Simulation summary

Task: estimate the AM05 result for Ba2Sr2Ag4SbAs3 (Cm).
Answer: density of electronic states g(E) within roughly 0.4 eV on either side of the Fermi level 0.065 states/eV per atom

Task: estimate the HSE06 result for rhombohedral AsLu2Te (R-3m, rhombohedral).
Answer: lowest zone-center optical phonon frequency (negative if imaginary) 97.51 cm-1

Task: estimate the TASK result for tetragonal barium scandium tantalum oxide (Ba2ScTaO6) (P4/mmm, tetragonal).
Answer: calculated energy band gap 4.0 eV
In the lab, Ba2ScTaO6 (Fm-3m) shows a band gap of 4.66 eV (powder, diffuse reflectance).

Task: estimate the HSE06 result for Ti2Nb2C3 (I4/mmm).
Answer: density of electronic states g(E) within roughly 0.2 eV on either side of the Fermi level 0.442 states/eV per atom

Task: estimate the PBEsol result for triclinic silver gold gallium telluride (AgAuGa2Te4) (P1, triclinic).
Answer: bulk modulus K 24 GPa

Task: estimate the PBEsol result for tetragonal BaAuIn3 intermetallic (I4mm, tetragonal).
Answer: elastic modulus C33 78.81 GPa, elastic modulus C44 27.60 GPa, orientationally averaged unscreened plasma frequency 5.178 eV, ħω_p,ab 5.427 eV, intraband plasma frequency ωp (E ∥ c) 4.639 eV and bulk resistivity × MFP, directional mean 15.46 10⁻¹⁶ Ω m²

Q: What does N12 give for hexagonal hafnium zirconium oxide (Hf5ZrO6) (P-6, hexagonal) (+1.5% shear deformation between [1-100] and [0001])?
A: The density of electronic states g(E) within roughly 0.4 eV on either side of the Fermi level is 0.056 states/eV per atom, the energy relative to the unstrained structure is 1.272 meV atom⁻¹ and the stress in shear is 2.241 GPa.

Q: What does CHGNet 0.3.0 (machine-learned potential) give for monoclinic Cl5F3Pd2 (Cm, monoclinic)?
A: The V/N is 21 Å³/atom.

Q: What does HISS give for monoclinic titanium lead silicide (Ti10PbSi) (C2/m, monoclinic)?
A: The calculated energy band gap is 0.0 eV.

Task: estimate the BEEF-vdW result for Cu2ZnGeTe4 (I-42m) (-4.5% uniaxial strain along [110]).
Answer: energy relative to the unstrained structure 10.79 meV atom⁻¹ and uniaxial tensile stress (negative in compression) -2.692 GPa

Task: estimate the PBEsol result for hexagonal HfPtNiGa intermetallic (P-6m2, hexagonal).
Answer: ΔEf -0.8 eV per atom

Q: What does LDA give for orthorhombic BrH4ILi2O2 (Pmm2, orthorhombic)?
A: The elastic-constant Debye temperature TD is 289.5 K.

Task: estimate the r²SCAN result for trigonal ordered GaAs0.75Sb0.25 (P3m1, trigonal).
Answer: ΔEf -0.4 eV per atom

Q: What does r2SCAN+SOC give for Rb3La3S3Te2Se (Cm)?
A: The calculated minimum vertical band gap is 2.456 eV.

Q: What does SevenNet-0 (machine-learned potential) give for tetragonal BaZnGa2Mg intermetallic (I-4m2, tetragonal) (remark: without LO-TO splitting)?
A: The maximum zone-center phonon frequency (no LO-TO splitting) is 188 cm-1.

Q: What does PBEsol give for triclinic AgCdCuS3SeSn (P1, triclinic)?
A: The bulk modulus K is 65 GPa.

Task: estimate the SevenNet-0 (machine-learned potential) result for orthorhombic Hf2AgNi intermetallic (Amm2, orthorhombic).
Answer: ΔEf -0.2 eV per atom

Task: estimate the r²SCAN result for rhombohedral Mo3Nb3Pt2 intermetallic (R32, rhombohedral).
Answer: ρ_calc 12.11 g/cm³, average nearest-neighbor distance 2.608 Å, cell parameter a 7.169 Å, unit-cell edge length c 8.841 Å and mean bond length between the Mo site and its 14 nearest neighbours 2.950 Å

Q: What does PBEsol give for tetragonal rubidium magnesium silver telluride (RbMgAgTe2) (I-4m2, tetragonal) (under uniaxial strain of +1% in the [001] direction)?
A: The V/N is 31 Å³/atom.

Q: What does HSE06 give for monoclinic Ga2In3P2Sb3 (C2, monoclinic) (biaxial ε∥ = +0.8%, (010) plane)?
A: The calculated minimum vertical band gap is 0.783 eV.

Task: estimate the r²SCAN result for hexagonal Pd2Au3In3 intermetallic (P-62m, hexagonal) (remark: without LO-TO splitting).
Answer: maximum zone-center phonon frequency (no LO-TO splitting) 183 cm-1

Task: estimate the LDA result for cubic MgNbRuIr intermetallic (F-43m, cubic).
Answer: bulk modulus K 236 GPa

Q: What does PBEsol give for trigonal AlAsInP (P3m1, trigonal) (under uniaxial strain of -4.5% in the [1-100] direction)?
A: The V/N is 24 Å³/atom.

Q: What does optB88-vdW give for RbBaSb (P63/mmc)?
A: The ΔEf is -0.9 eV per atom.